[PBEsol] rock-salt VN in Fm-3m, on the lattice of TiN: mean distance to the nearest neighbour = 2.103 Å, mean distance from the V site to its 6 nearest neighbours = 2.103 Å
[GW (G₀W₀@PBE)] MgZnO2 in Pmmn: calculated smallest direct gap = 4.876 eV; vs lab value: MgZnO2 (alloy, P63mc): band gap 4.5 eV (film)
[rVV10] Hf2Ta3N4 in P-3m1: density of states within about 0.2 eV of the Fermi level = 0.304 states/eV per atom
[PBEsol] YScCO in R-3m: calculated band gap = 0.2 eV
[HSE06] MgSnAs2O8 in C2/m, on the lattice of MgSnP2O8: mean distance to the nearest neighbour = 1.721 Å, mean distance from the As site to its 4 nearest neighbours = 1.680 Å
[vdW-DF-cx] TiIrCoCu in F-43m (remark: doubtful): spin polarisation near the Fermi level = -39.21 %
[SevenNet-0 (machine-learned potential)] Ti5Pb3 in P6_3/mcm: elastic constant C44 = 11.94 GPa, Poisson's ratio (Hill average) = 0.382, longitudinal speed of sound in a polycrystal = 3.417 km/s, transverse speed of sound in a polycrystal = 1.492 km/s, elastic Debye temperature = 184.0 K
[r2SCAN+rVV10] V3WSi2C6 in P3m1, on the lattice of Nb3WSi2C6: density of states within about 0.4 eV of the Fermi level = 0.550 states/eV per atom